DFT results

When C15 Fe2Y [#227] is calculated with vdW-DF-cx, the lattice parameter along the a axis is 7.149 Å. Measurements on Fe2Y (Fd-3m) find a = 7.357 Å (C15 cubic Laves phase, 300 K, powder XRD).
We ran r2SCAN on titanite-type CaSi2O5 [C2/c] and found that its C33 is 381 GPa, its C44 is 28.7 GPa and its C66 is 97.3 GPa.
We ran revPBE on LiF [Fm-3m] (remark: of the electrons alone, at long wavelengths) and found that its RI is 1.42 and its birefringence is 0.000. Experiment gives LiF (Fm-3m) a refractive index of 1.327 (at 5000 nm).
When NdPO4 [P21/c] is calculated with revPBE, the electronic contribution to the dielectric constant is 3.46.
We ran RPBE on delafossite silver indium oxide [#166] and found that its calculated electronic band gap is 0.21 eV. In experiments on AgInO2 (R-3m), the optical gap is 2.1 eV (from a Tauc plot, at an unstated temperature, by diffuse reflectance, on a powder).
When Al20Ti2La [#227] is calculated with r²SCANh, the total magnetic moment per atom is 0.00 μB per atom.
When Pt [Fm-3m] is calculated with BEEF-vdW, the Pt spin moment is 0.22 Bohr magnetons.
When Ni5Pr [#191] is calculated with LAK, the volume per atom is 14.8 Å3/atom. In the lab, it shows a volume of 14.12 Å³/atom (diffraction).